DFT results

## CaSiN₂ (calcium silicon nitride) in Pna2₁
an estimate of Eu²⁺'s light (r²SCAN+U ΔSCF and a learned potential's force constants, scaled to measurement) results
Eu²⁺ 5d-4f PL energy (est.): 2.13 eV

## K₄NaAlS₄ in I4̄
an estimate of Eu²⁺'s light (r²SCAN+U ΔSCF and a learned potential's force constants, scaled to measurement) results
Eu²⁺ 5d-4f PL energy (est.): 0.91 eV